r2SCAN+rVV10 gives Pt2AsSe (P-6m2) a theoretical band gap of 0.0 eV.

r2SCAN+rVV10 predicts that the (103) surface of CsLiZnS2 (I-4m2) has a surface energy of 0.5 J/m².

r2SCAN+U predicts that Mo2FeAgO8(110) surface (P2/c) has a surface energy of 0.5 J/m².

HSEsol predicts that ZnBeO2 (Pna21) has an electronic permittivity of 3.39, a lowest optical vibration at Γ of 131 cm⁻¹ and a highest vibration at Γ, with the longitudinal shift of 941 cm⁻¹.

r2SCAN, with independent particles predicts that RuY3I3 (P21/m) has a film's extinction coefficient k at 365 nm of 1.30 and a film's refractive index n at 365 nm of 2.55.

r2SCAN+U gives the (001) surface of Ni2Te3O8 (C2/c) a surface energy of 0.5 J/m².

DFT-r2SCAN predicts that Ni2Nd3Ge2 (Pbcm) has a bulk modulus of 86 GPa.

DFT-r2SCAN gives the (100) surface of Mn3Au11 (C2/m) a work function of 4.8 eV.

DFT-r2SCAN predicts that the (0001) surface of Hf6N (P-31m) has a work function of 4.5 eV.

DFT-r2SCAN predicts that Bi24Ta2O41 (P222) has a theoretical band gap of 2.0 eV.

DFT-HSE06 predicts that scheelite-type MoSrO4 has a lattice thermal conductivity along a at 300 K by the Boltzmann equation in HSE06 of 3.19 W/(m K), a lattice thermal conductivity along b at 300 K by the Boltzmann equation in HSE06 of 3.19 W/(m K), a lattice thermal conductivity along c at 300 K by the Boltzmann equation in HSE06 of 2.76 W/(m K), a free path beyond which half of the heat is carried at 300 K by the Boltzmann equation in HSE06 of 11.5 nm, a mean lattice thermal conductivity with one isotope of each element at 300 K by the Boltzmann equation in HSE06 of 3.09 W/(m K) and a share of the heat-carrying phonons' scattering that is by four-phonon collisions at 300 K by the Boltzmann equation in HSE06 of 9.7 %. Measurements on MoSrO4 (I41/a) find a thermal conductivity of 4.04 W/(m K) (in the basal plane, 295 K, quoted from Flournoy and Brixner 1965) and a thermal conductivity of 4.2 W/(m K) (tetragonal, single crystal, along c, 300 K).

DFT-r2SCAN predicts that Ga2Ba3O6 (Cmc21) (no spin) has a formation energy of -2.6 eV per atom.

DFT-r2SCAN gives Gd2MgNi2 (P4/mbm) a magnetic moment of 0.0 μB per atom.

G0W0@r2SCAN predicts that Zr2AlSi2 (Immm) has a lifetime of electrons at 2 eV by G0W0 of 8.8 fs, an inelastic mean free path of electrons at 2 eV by G0W0 of 4.6 nm, an inelastic mean free path of electrons at 5 eV by G0W0 of 1.0 nm, a lifetime of holes at 2 eV by G0W0 of 13.2 fs and an inelastic mean free path of holes at 2 eV by G0W0 of 4.3 nm.

DFT-r2SCAN gives Pd3Se2 (R32) a mean ε2 of the transitions between bands from 800 to 2500 nm of 38.8, a mean absorption of a small sphere in water from 700 to 1350 nm of 5.1 μm² per μm³ and a mean absorption of a small sphere in water from 400 to 700 nm of 26.3 μm² per μm³.

DFT-r2SCAN predicts that the (131) surface of Fe2Co3Si (Cmmm) has a surface energy of 2.4 J/m².